When Hf2BiS (P-3m1) is calculated with r²SCAN+rVV10, the theoretical bandgap energy is 0.00 eV. We ran DFT (PBEsol) on Li17Sr2 (R-3m) and found that its net spin moment is 0.00 μB per atom. When MgMn2Cr2O8 (Imm2) (element: Li) is calculated with r²SCAN+U, the average Li binding energy at interstitial sites is 3.80 eV atom⁻¹, the V_avg for Li intercalation is 3.80 V, the volumetric swelling on lithium uptake is 2.0 %, the energy above competing phases after full Li insertion is 10 meV per atom and the average lithium insertion voltage is 3.80 V. When Cs3MgBr4Cl (I4/mcm) is calculated with HSE06 hybrid DFT, the theoretical bandgap energy is 5.48 eV. We ran r2SCAN meta-GGA on NaCaAl4 (R3m) and found that its net spin moment is 0.00 μB per atom. We ran r2SCAN meta-GGA on CsMn2Zn2As3 (P4mm) and found that its net spin moment is 0.00 μB per atom. We ran r2SCAN meta-GGA on YZrGe (P4/nmm) and found that its net spin moment is 0.00 μB per atom. When barium hexafluorohafnate (BaHfF6) (R-3) is calculated with r2SCAN meta-GGA, the net spin moment is 0.00 μB per atom. Experiment gives TlMnF3 (Pm-3m) a density of 6.79 g/cm³ (cubic perovskite). We ran r²SCAN+U on TlMnF3 (Pm-3m) and found that its ρ_calc is 6.88 g/cm3 and its formation energy with respect to competing phases is -38 meV per atom. When Bi2OS2 (P4/nmm) is calculated with r²SCAN+D4, the ρ_calc is 7.60 g/cm3 and the formation energy with respect to competing phases is -7 meV per atom. When BaCrF4 (C2/m) is calculated with r²SCAN+U, the maximum on-site magnetic moment is 2.92 Bohr magnetons, the magnetization is 0.00 T and the energy gain of the FM state over the most stable alternative spin configuration is -39 meV per magnetic atom. When ScGa3 (Pm-3m) is measured, the band gap is 0 eV (a metal, no gap). We ran DFT (PBEsol) on L12 ScGa3 (Pm-3m) and found that its theoretical bandgap energy is 0.00 eV. We ran r2SCAN meta-GGA on LiAl2SbO6 (R3) and found that its rigidity modulus is 123.4 GPa and its tensile modulus is 303 GPa. We ran r2SCAN meta-GGA on CuCrSe2 (R3m) (element: Cu) and found that its average Cu binding energy is 0.45 eV atom⁻¹, its volume change upon copper uptake relative to the copper-free structure is 18.1 %, its energy above the convex hull of competing phases for the host emptied of all copper is 67 meV per atom, its avg. E_bind(Cu) is 0.45 eV and its energy above hull after full Cu removal is 67 meV per atom. We ran PBEsol, harmonic on PbMgO3 (R3c) (element: Pb) and found that its minimum PBEsol ω_opt at Γ (< 0 if imaginary) is 129 cm⁻¹, its highest Γ-point phonon frequency without LO-TO splitting (PBEsol) is 563 cm⁻¹, its minimum phonon wavenumber over wave vectors that double the unit cell (DFT-PBEsol, negative when imaginary) is 77 cm⁻¹, its PBEsol frequency of the most unstable phonon mode (negative, or 0 if no mode is unstable) is 0 cm⁻¹, its maximum lattice vibrational frequency at the PBEsol level is 585 cm⁻¹ and its mean vibrational frequency calculated with the PBEsol functional is 328 cm⁻¹. When LaRuSi (P4/nmm) is calculated with optB86b-vdW, the ΔH_f is -0.77 eV atom⁻¹. When Bi2Sn2Se2S3 (P-3m1) (orbitals: Bi S Se Sn) is calculated with r²SCAN+rVV10, the S p contribution to the monolayer conduction band minimum is 1 %, the proportion of selenium s states at the bottom of the conduction band of a free-standing single layer is 4 %, the Se p contribution to the monolayer conduction band minimum is 2 %, the proportion of tin s states at the bottom of the conduction band of a free-standing single layer is 0.0 % and the Sn p contribution to the monolayer conduction band minimum is 37 %. When LiCrCl3 (Cc) is calculated with r²SCAN+U, the atomic volume is 20.3 Å^3/atom. We ran r2SCAN meta-GGA on K2NbS3 (C2/m) and found that its ΔH_f is -1.40 eV atom⁻¹. We ran r²SCAN+rVV10 on Cs2SrSnTe4 (I-42m) and found that its ΔH_f is -1.14 eV atom⁻¹. We ran r2SCAN meta-GGA on NaSr2OsTc2O9 (P-3) and found that its atomic volume is 12.0 Å^3/atom. We ran DFT (PBE) on hafnium silicate (HfSiO4) (I41/amd) and found that its bulk modulus K is 213 GPa. When LaIr3Si2 (P6/mmm) is calculated with the RPA on formation and cohesion (on PBE's orbitals), the energy of formation from the elements within the RPA is -0.90 eV atom⁻¹. We ran r2SCAN meta-GGA on MgRuIrSb (P4/nmm) and found that its atomic volume is 15.5 Å^3/atom. When Ba2La2Cu2HgSiO10 (Fmm2) is calculated with r2SCAN meta-GGA, the net spin moment is 0.00 μB per atom. When Li2TiP2 (P-3m1) is calculated with r2SCAN meta-GGA, the ρ_calc is 2.66 g/cm3, the formation energy with respect to competing phases is 69 meV per atom, the E_coh per atom is 3.82 eV atom⁻¹ and the DOS at the Fermi level is 0.148 per eV per atom. We ran HSE06 hybrid DFT on AlSiCN (Pmc21) and found that its theoretical bandgap energy is 3.88 eV. We ran r²SCAN+rVV10 on CsKAu2Cl6 (I-4m2) and found that its net spin moment is 0.00 μB per atom. When Al7CrO10(OH)4 (P1) is calculated with r²SCAN+U, the rigidity modulus is 152 GPa and the tensile modulus is 366 GPa. When Ba2Sr2Fe4O11 (P4/mmm) is calculated with r2SCAN meta-GGA, the atomic volume is 12.6 Å^3/atom. When Cs2ZnSiTe4 (C2) is calculated with r2SCAN meta-GGA, the ρ_calc is 4.38 g/cm3, the formation energy with respect to competing phases is -8 meV per atom and the E_coh per atom is 2.87 eV atom⁻¹. When CoO (Fm-3m) is measured, the density is 6.44 g/cm³ (single crystal, 298 K) and the cohesive energy is 911.8 kJ/mol (standard enthalpy of atomisation at 298 K). We ran r²SCAN+rVV10 on wurtzite cobalt(II) oxide and found that its ρ_calc is 5.46 g/cm3, its formation energy with respect to competing phases is 112 meV per atom and its E_coh per atom is 5.04 eV atom⁻¹.